Computed values

- FePSe₃ in R3̄: r²SCAN (remark: doubtful: it includes the strain energy of another functional's geometry) enthalpy of formation -0.1 eV per atom
- Ge₂Ga₂Se₅ in P3̄m1: DFT-LDA enthalpy of formation -0.4 eV per atom
- K₂Ca₂Cl₅Br in Cmmm: GGA-PBEsol enthalpy of formation -2.2 eV per atom
- NbMoC2 in P4/mmm: r²SCAN enthalpy of formation -0.3 eV per atom
- Hf2Ti2CrN5 in Imm2: GGA-PBEsol enthalpy of formation -1.6 eV per atom
- InAlS₃ in Cm: PBE+D3(BJ) enthalpy of formation -0.9 eV per atom
- ordered InTe₀.₅Se₀.₅ in R3m: PBE+D3(BJ) enthalpy of formation -0.4 eV per atom
- PtHgIn in P3m1, P3m1 order with 33% unlike pairs: PET-MAD-S 1.6 (machine-learned potential) enthalpy of formation -0.3 eV per atom
- K₃LaI₆ in Fm3̄m: vdW-DF-cx enthalpy of formation -1.8 eV per atom
- 4H-tin disulfide: PBE+D3 enthalpy of formation -0.4 eV per atom; vs measured: SnS2 (P-3m1): formation enthalpy = -167 kJ/mol, or -0.577 eV/atom (298 K)
- In₃Ga₃As₅Sb in Pm: r²SCAN (remark: doubtful: it includes the strain energy of another functional's geometry) enthalpy of formation -0.4 eV per atom
- VW₂N₃ in R32, R32 order with 58% unlike pairs: RPBE (remark: doubtful: it includes the strain energy of another functional's geometry) enthalpy of formation -0.3 eV per atom
- niobium diarsenide (NbAs₂) in C2/m: r2SCAN+rVV10 (remark: doubtful: it includes the strain energy of another functional's geometry) enthalpy of formation -0.6 eV per atom
- CrMnTe₂ in P3̄m1: GGA-PBEsol enthalpy of formation 0.0 eV per atom
- ordered V₅Ge₁.₅Si₁.₅ in P6̄2m: AM05 (remark: doubtful: it includes the strain energy of another functional's geometry) enthalpy of formation -0.5 eV per atom
- ordered Ga₀.₇₅In₀.₂₅As in Cm: r2SCAN+D3(BJ) (remark: doubtful: it includes the strain energy of another functional's geometry) enthalpy of formation -0.4 eV per atom
- PbGeCSi in P3m1: DFT-LDA (remark: doubtful: it includes the strain energy of another functional's geometry) enthalpy of formation 0.8 eV per atom
- W₂Mo₂S₅Se₃ in P3m1: vdW-DF-cx (remark: doubtful: it includes the strain energy of another functional's geometry) enthalpy of formation -0.9 eV per atom
- Al₂B₂N₃P in P6̄m2: PBE+D3(BJ) enthalpy of formation -0.3 eV per atom
- LiAu₂SbI₆ in P4/m: PBE+D3(BJ) enthalpy of formation -0.2 eV per atom
- MgHg₂S₂Se in P3m1: GGA-PBEsol enthalpy of formation -0.6 eV per atom
- HfNb₂N₃ in Immm: SevenNet-0 (machine-learned potential) enthalpy of formation -1.2 eV per atom
- InCuO in P4₂22: r²SCAN enthalpy of formation -0.5 eV per atom
- zinc-blende gallium phosphide: r²SCAN (remark: doubtful: it includes the strain energy of another functional's geometry) enthalpy of formation -0.5 eV per atom; vs measured: formation enthalpy = -100 kJ/mol (298 K, thermochemical tables)
- PdCdSi in Fmmm: GGA-PBEsol enthalpy of formation -0.2 eV per atom
- In₄GaAs₂Sb₃ in I4̄m2: GGA-PBEsol enthalpy of formation -0.1 eV per atom
- Mg₂Cd₂S₃Se in Cmmm: GGA-PBE enthalpy of formation -0.9 eV per atom
- MoRu2Ni in P-6m2: GGA-PBE enthalpy of formation 0.1 eV per atom
- BaPbTi₂O₆ in Pmm2: SevenNet-l3i5 (machine-learned potential) enthalpy of formation -2.7 eV per atom
- Ge₂Ga₂S₅ in P3̄m1: DFT-LDA enthalpy of formation -0.5 eV per atom
- ordered InAs₀.₇₅Sb₀.₂₅ in Cm: GGA-PBE (remark: doubtful: it includes the strain energy of another functional's geometry) enthalpy of formation -0.2 eV per atom
- alpha-silicon nitride: GGA-PBE enthalpy of formation -1.0 eV per atom; vs measured: formation enthalpy = -828.7 kJ/mol, or -1.227 eV/atom (powder, 298.15 K, fluorine combustion calorimetry)